Formula, Space group, System, Functional, Bulk modulus B_0 [GPa], experiment
Mg4PdHg2, R-3m, -, BEEF-vdW, 47, -
orthorhombic ZnCu2Pd6, "Fmmm, #69", -, r²SCAN, 174, -
tetragonal Al4Co3Ni, "P4/mmm, #123", -, r²SCAN, 193, -
cubic SnTi2PbO6, "Fm-3m, #225", -, PBEsol, 190, -
V7Mo, I4/mmm, -, PET-OMat-S (machine-learned potential), 176, -
tetragonal WCs2Br4I2, "I4/mmm, #139", -, SevenNet-l3i5 (machine-learned potential), 8, -
Ti2Co3Ge, P63/mmc, -, PBEsol, 213, -
tetragonal Sn3PdSr, "I4mm, #107", -, HSE06, 63, -
rhombohedral PbLa2CaO6, "R-3, #148", -, MACE-MPA-0 (machine-learned potential), 84, -
Mn2GeAl, P4/mmm, -, PBEsol, 182, -
hexagonal Mo2Ta, "P63/mmc, #194", -, PBEsol, 247, -
rhombohedral BiCuRb5As, "R3m, #160", -, SevenNet-l3i5 (machine-learned potential), 14, -
tetragonal Al3CoPt2, "P4/mmm, #123", -, r²SCAN, 205, -
hexagonal AlPd2Y, "P63/mmc, #194", -, PBEsol, 116, -
Hf2CS, P63/mmc, on the lattice of Hf2CSe, PBEsol, 142, -
tetragonal GaAlCa2N2, "P4mm, #99", -, SevenNet-0 (machine-learned potential), 69, -
SbAuF6, Fm-3m, -, SevenNet-l3i5 (machine-learned potential), 23, -
rhombohedral HgS, "R3m, #160", -, Stillinger-Weber (force field), 69, "HgS (cinnabar, P3121): bulk modulus = 19.4 GPa (powder, compressibility data)"
tetragonal AlNi4La2Si3, "P-4m2, #115", -, MACE-MPA-0 (machine-learned potential), 100, -
tetragonal Pb2CoV5, "P-4m2, #115", -, MACE-MPA-0 (machine-learned potential), 125, -
trigonal MoTa3N2, "P-3m1, #164", "P-3m1 ordered phase, 25% dissimilar pairs", PET-OMAD-S (machine-learned potential), 273, -
hexagonal La2RbTlO4, "P-6m2, #187", keeping the CsRbLa2O4 lattice, r²SCAN, 59, -
BeAg2SiTe3S, P1, -, PET-OMat-S (machine-learned potential), 48, -
tetragonal Mo2PbCaO8, "I-4, #82", -, SevenNet-l3i5 (machine-learned potential), 65, -